Computed values

| compound | space group | system | theory | remark | calculated band gap [eV] | measured |
|---|---|---|---|---|---|---|
| willemite (Zn2SiO4) | - | - | rVV10 | - | 2.52 | band gap = 5.4 eV (willemite) |
| monoclinic B2S3 | - | - | BLYP | it relaxed far from the starting structure | 2.70 | B2S3 (phase not stated): band gap = 3.7 eV |
| tetragonal BaTiO3 | P4mm, tetragonal | on the r2SCAN structure | PBE0 | - | 4.06 | band gap = 3.3 eV (n-type) |
| Tl2Cd2(SO4)3 | P213 | - | B3LYP | - | 6.14 | - |
| monoclinic Sm2O3 | C2/m, monoclinic | - | DFT-r2SCAN | 4f levels left out | 4.28 | Sm2O3 (B-form, C2/m): optical gap = 5.04 eV (film, 298 K, UV absorption edge) |
| fluorite UO2 | - | - | vdW-DF2 | - | 0.00 | band gap = 1.87 eV (approximate value) |
| inverse spinel NiFe2O4 | Imma, orthorhombic | - | DFT-HSE06 | - | 2.59 | - |
| BaB6 | Pm-3m | - | r2SCAN+D3 | - | 0.00 | - |
| orthorhombic EuCdGeSe4 | Ama2, orthorhombic | - | r2SCAN+D4 | - | 0.18 | band gap = 2.25 eV |
| cubic NiO | - | on the r2SCAN+U structure | G0W0@HSE06 | - | 5.00 | band gap = 3.6 eV |
| Cs2NaBiCl6 | Fm-3m | - | HSE06+D3 | - | 4.70 | optical gap = 3.42 eV (UV-vis absorption) |
| Sn2P2S6 | Pc | on the r2SCAN structure | r2SCANh | - | 2.89 | - |
| CdCl2-type CoCl2 | - | - | HSE06+D3 | D3 may have made this false | 4.19 | optical gap = 3.35 eV (single crystal, charge-transfer absorption edge) |
| tetragonal Pb4Ga4GeS12 | P-421c, tetragonal | - | HSE06+D3 | - | 2.99 | band gap = 2.35 eV (optical spectrum) |
| triclinic RuP4 | - | on the r2SCAN structure | r2SCANh | - | 1.86 | band gap = 0.64 eV (h, triclinic, powder, 400 to 550 K, thermal gap, twice the resistivity activation energy, resistivity vs temperature) |
| SrTa2O6 | Pnma | - | DFT-r2SCAN | - | 3.83 | band gap = 4.4 eV (powder, diffuse-reflection absorption spectroscopy) |